Simulation summary

* CuAl2SiBS7 (P31): HSE06 theoretical direct gap Eg^dir 2.73 eV
* triclinic ordered Hf0.5Zr0.5O2 (P-1): HSE06 theoretical direct gap Eg^dir 5.44 eV
* BaCuAlSi2S7 (P31): HSE06 theoretical direct gap Eg^dir 2.75 eV
* Na4TeO5 (P-1): r2SCAN theoretical direct gap Eg^dir 3.08 eV
* SiO2 (I-42d): HSE06 theoretical direct gap Eg^dir 7.71 eV [expt.: SiO2 (P42/mnm): optical gap 8.75 eV (single crystal, 290 K, optical absorption threshold)]
* CdIn2GeN4 (I-42m): HSE06 theoretical direct gap Eg^dir 1.15 eV, theoretical SOC-corrected band gap 1.16 eV
* tetragonal Y2ScAlO6 (P42): r2SCAN theoretical direct gap Eg^dir 5.08 eV
* 2H-barium nickel trioxide: r2SCAN theoretical direct gap Eg^dir 1.73 eV
* trigonal Al5WO9 (P-3): HSE06 theoretical direct gap Eg^dir 1.14 eV
* monoclinic Tl2Hg4Zn3Sn3O16 (P2): HSE06 theoretical direct gap Eg^dir 1.31 eV, theoretical SOC-corrected band gap 1.21 eV
* monoclinic indium digermanate: HSE06 theoretical direct gap Eg^dir 3.86 eV, theoretical SOC-corrected band gap 3.86 eV [expt.: band gap 4.43 eV]
* orthorhombic ordered In0.5Ga0.5N (Pna21): HSE06 theoretical direct gap Eg^dir 1.76 eV, theoretical SOC-corrected band gap 1.76 eV [expt.: In0.5Ga0.5N (alloy, wurtzite, P63mc): band gap 1.75 eV (film, 295 K, optical absorption)]
* tetragonal Ge2SiAs4 (I-4): HSE06 theoretical direct gap Eg^dir 0.77 eV
* tetragonal Be2HfF8 (P4/nnc): HSE06 theoretical direct gap Eg^dir 9.10 eV
* orthorhombic calcium pyroantimonate (Imma): HSE06 theoretical direct gap Eg^dir 4.08 eV, theoretical SOC-corrected band gap 3.79 eV [expt.: band gap 3.6 eV (powder)]